{"compound": "TiAg2BaSe4 (010)", "space_group": "#23", "system": "thickness t = 3.7 Å", "method": "DFT-PBEsol", "mean distance to the nearest neighbour [Å]": 2.536, "distance between the film's outermost nuclei [Å]": 2.761, "shortest distance between two atoms [Å]": 2.421}
{"compound": "titanium dioxide (001)", "space_group": "#62", "system": "thickness t = 9.0 Å", "method": "DFT (r2SCAN)", "mean distance to the nearest neighbour [Å]": 1.845, "distance between the film's outermost nuclei [Å]": 7.781, "shortest distance between two atoms [Å]": 1.789}
{"compound": "BiAgKCsI4Br2", "space_group": "#119", "method": "WC", "remark": "doubtful: it includes the strain energy of another functional's geometry", "formation energy [eV per atom]": -1.0}
{"compound": "2H-WSSe", "system": "two-dimensional (2D) nanosheet, 1-layer-thick film", "method": "hybrid DFT (HSE06)", "calculated smallest direct gap [eV]": 2.204, "measured": "WSSe (alloy, P63/mmc): optical gap 1.77 eV (1 layer, micro-photoluminescence peak)"}
{"compound": "Te11Se", "space_group": "C2", "method": "PBE+D3(BJ)", "formation energy [eV per atom]": 0.0}
{"compound": "ZrHfN2", "space_group": "#141", "method": "DFT (r2SCAN)", "density of states within about 0.4 eV of the Fermi level [states/eV per atom]": 0.300}
{"compound": "ZrTi2CN2", "space_group": "#139", "method": "DFT-PBEsol", "lattice constant a [Å]": 3.118, "lattice constant c [Å]": 12.98}
{"compound": "Al2Sc3N5", "space_group": "#12", "method": "DFT-PBE", "bulk modulus [GPa]": 209}
{"compound": "LaGeSi", "space_group": "I-4m2", "method": "DFT-PBE", "lattice constant a [Å]": 4.288, "lattice constant c [Å]": 15.07, "density [g/cm³]": 5.742, "mean distance to the nearest neighbour [Å]": 2.714, "shortest distance between two atoms [Å]": 2.371}
{"compound": "Ga3InSe3S", "space_group": "#156", "system": "Cd atom occupying an In lattice site (Cd_In), site fraction 1/4", "method": "DFT (LDA)", "calculated widest gap near the Fermi level [eV]": 0.297, "calculated gap between filled and empty levels [eV]": 0.000}
{"compound": "VTl2CS (11-20)", "space_group": "#187", "system": "thickness t = 3.5 Å", "method": "DFT (r2SCAN)", "ionization energy [eV]": 3.7}
{"compound": "AlIn2N2As", "space_group": "#6", "system": "Se atom occupying a N lattice site (Se_N) (site 1 of 4), 25% Se substitution", "method": "DFT-PBEsol", "lattice constant a [Å]": 6.562, "lattice constant b [Å]": 3.760, "lattice constant c [Å]": 9.462, "mean distance from the doped site to its 4 nearest neighbours [Å]": 2.581, "change in volume per atom [%]": 14.98}
{"compound": "BN", "space_group": "I-4m2", "system": "under -2% of biaxial strain in the (001) plane", "method": "PBE0", "calculated widest gap near the Fermi level [eV]": 6.344, "calculated gap between filled and empty levels [eV]": 6.344, "measured": "unstrained BN (hexagonal, P63/mmc): band gap 6.4 eV (approximate)"}
{"compound": "rock-salt YN", "space_group": "Fm-3m", "system": "(110) surface, 6.9 Å film", "method": "DFT (r2SCAN)", "electron affinity [eV]": 1.7}
{"compound": "Ti2ZrHfO8 (010)", "space_group": "#44", "system": "thickness t = 10.1 Å", "method": "DFT-PBEsol", "remark": "doubtful: it includes the strain energy of another functional's geometry", "surface energy [J/m²]": 0.9}
{"compound": "cobalt(II) telluride (10-10)", "space_group": "#194", "system": "thickness t = 10.0 Å", "method": "DFT-PBE", "density of states within about 0.2 eV of the Fermi level [states/eV per atom]": 0.902}
{"compound": "VO2(B)", "space_group": "C2/m", "system": "(100) surface, 11.5 Å film", "method": "DFT-PBE", "surface energy [J/m²]": 0.7}
{"compound": "CuPt-ordered InAlP2", "space_group": "R3m", "method": "PET-OMat-S (machine-learned potential)", "volume [Å³ per atom]": 24}
{"compound": "PtIrSi2", "space_group": "#31", "method": "vdW-DF-cx", "calculated band gap [eV]": 0.0}
{"compound": "bismuth antimonide (001)", "space_group": "#13", "system": "thickness t = 6.4 Å", "method": "DFT-PBE", "remark": "doubtful: it includes the strain energy of another functional's geometry", "surface energy [J/m²]": 0.3}
{"compound": "MoWO6", "space_group": "#6", "method": "PBE0@PBE", "calculated smallest direct gap [eV]": 4.567}
{"compound": "TiGeSi", "space_group": "#43", "system": "Zr atom occupying a Ti lattice site (Zr_Ti), 25% Zr substitution", "method": "r²SCAN+D3(BJ)", "density of states within about 0.4 eV of the Fermi level [states/eV per atom]": 0.322}
{"compound": "Cd5S4Se", "space_group": "#44", "method": "DFT-PBE", "formation energy [eV per atom]": -0.7}
{"compound": "TaNbC2", "space_group": "P-6m2", "system": "(11-20) surface, 9.0 Å film", "method": "DFT (r2SCAN)", "remark": "doubtful: it includes the strain energy of another functional's geometry", "surface energy [J/m²]": 2.7}